First-principles data

Y2ZrScP2 (Immm) was studied in PBEsol, where its elastic Debye temperature equals 417.3 K.
Measurements on unstrained CdTe (F-43m) find a highest zone-centre phonon of 141 cm⁻¹ (Raman scattering). hexagonal cadmium(II) telluride (+4.5% shear deformation between [11-20] and [1-100]) was studied in AM05 (remark: without LO-TO splitting), where its highest zone-center phonon equals 143 cm-1.
Cr3MnGa2 (P4mm) was studied in HSE03, where its bulk modulus equals 214 GPa.
2H-niobium(IV) sulfide ([11-20] axis strained uniaxially by +1%) was studied in r2SCAN+D3(BJ), where its density of states within about 0.2 eV of the Fermi level equals 0.899 states/eV per atom, its energy relative to the unstrained cell equals 1.034 meV/atom and its uniaxial stress, positive in tension equals 1.581 GPa.
BeCd4Se3Te2 (Imm2) was studied in HSE06, where its calculated band gap equals 1.40 eV.
AgZn2AlSe4 (I-42m) was studied in r2SCAN, where its mean electronic relative permittivity equals 6.344 and its long-wavelength refractive index (mean over directions) equals 2.519.
Within vdW-DF2, SnB2O3F2 (P31m) is found to have an electron effective mass of 1.11 m_e.
Within PBEsol, Ti2IrAg (P4/mmm) is found to have an elastic constant C44 of 76.30 GPa.
half-Heusler HfCoBi (F-43m) was studied in LDA, where its volume equals 18.5 Å³/atom.
When GeO2 (P42/mnm) is measured, the volume is 9.22 Å³/atom (diffraction). GeO2 (germanium(IV) oxide) (P1) was studied in HSE06, where its volume equals 19.8 Å³/atom.
Within PBEsol, InTaO4 (indium orthotantalate) (I41/a) is found to have a calculated band gap of 2.50 eV.
Within PBEsol, Y4Sc2C3 (C2/m) is found to have a density of states within about 0.2 eV of the Fermi level of 0.913 states/eV per atom, a shear modulus (Hill average) of 28.32 GPa, a Young's modulus (Hill average) of 74.24 GPa, a Poisson's ratio (Hill average) of 0.311, a longitudinal speed of sound in a polycrystal of 4.902 km/s and a transverse speed of sound in a polycrystal of 2.568 km/s.
Within PBEsol, Y3Ru2Ni (P4/mmm) (-1% biaxial strain in the (110) plane) is found to have a volume of 18.6 Å³/atom.
In the lab, SiO2 (P3221) shows a volume of 12.57 Å³/atom (diffraction). Within optB88-vdW, SiO2 (silicon(IV) oxide) (P21/c) is found to have a volume of 13.5 Å³/atom.
InAl4As3Sb2 (Imm2) was studied in PET-OMAD-S (machine-learned potential), where its volume equals 26.3 Å³/atom.
Within AM05, LiAg5Sb2O8 (P-4) is found to have a density of states within about 0.4 eV of the Fermi level of 0.356 states/eV per atom.
HfAl5 (Cmmm) was studied in r2SCAN-L, where its formation energy equals -0.21 eV/atom.
Within r2SCAN-L, Sc2RhPd (P4/mmm) is found to have a formation energy of -0.93 eV/atom.
CuGePS (R3m) was studied in HSE06, where its lowest optical phonon at the zone centre (negative if imaginary) equals 76.78 cm⁻¹.
Ba2Mn2FeCoP4 (C222) (pressure: 3 GPa) was studied in PBEsol, where its volume equals 16.9 Å³/atom.
Within HSE06, SnCdS2 (Pm) (at the lattice parameters of SnGeS2) is found to have a calculated band gap of 1.05 eV.
HfTaSeTe3 (P1) was studied in r2SCAN+D3(BJ), where its density equals 8.261 g/cm³, its mean distance to the nearest neighbour equals 2.716 Å and its mean distance from Ta to its 6 nearest neighbours equals 2.746 Å.
Within r2SCAN, FeTaF6 (Fm-3m) ([001] axis strained uniaxially by +2%) is found to have a density of states within about 0.2 eV of the Fermi level of 0.639 states/eV per atom, a spin polarisation near the Fermi level of -100 %, a largest spin moment on one atom of 3.411 μB, an energy relative to the unstrained cell of -2.796 meV/atom and a uniaxial stress, positive in tension of 1.731 GPa.
Within rMS-RPBEl, Hf2TaWC4 (I4/mmm) is found to have a density of states within about 0.2 eV of the Fermi level of 0.273 states/eV per atom.
Measurements on unstrained AlN (P63mc) find an electron mobility of 426 cm²/(V s). Measurements on unstrained AlN (wurtzite, P63mc) find a hole mobility of 14 cm²/(V s) (highest value). AlN (aluminium nitride) (P42/mnm) ([110] axis strained uniaxially by +1.5%) was studied in PBEsol on HSE06 bands+SOC, where its electron mobility at 300 K (mean over directions) equals 1081 cm²/(V s), its electron mobility at 300 K (along the stress) equals 1092 cm²/(V s), its electron mobility at 300 K (across the stress, on average) equals 1076 cm²/(V s), its hole mobility at 300 K (mean over directions) equals 81.66 cm²/(V s), its hole mobility at 300 K (along the stress) equals 61.23 cm²/(V s) and its hole mobility at 300 K (across the stress, on average) equals 91.88 cm²/(V s).
BTe (P-3m1) was studied in HSE06+D3, where its calculated smallest direct gap equals 3.421 eV.
CdInSbSe (R3m) was studied in r2SCAN+D3(BJ)-ATM (remark: doubtful: the gap is so narrow that the bands may be crossed or inverted), where its calculated smallest direct gap equals 0.145 eV.
AlTiPt6 (P4/mmm) was studied in r2SCAN, where its calculated band gap equals 0.00 eV.
LaZn3 (Pmmn) was studied in r2SCAN, where its electron-phonon coupling constant λ equals 0.664 and its electrons' mean free path at 300 K equals 3.527 nm.
Within r2SCAN, ZrZn5 (P2/m) is found to have a density of states within about 0.4 eV of the Fermi level of 0.363 states/eV per atom and a highest zone-centre vibration of the computed cell of 231.3 cm⁻¹.
Ca2RuNiGe2 (P-4m2) was studied in PBEsol, where its calculated band gap equals 0.00 eV.
Ti3V3C4Si2 (P3m1) was studied in PBEsol, where its resistivity at 300 K equals 19.0 μΩ cm.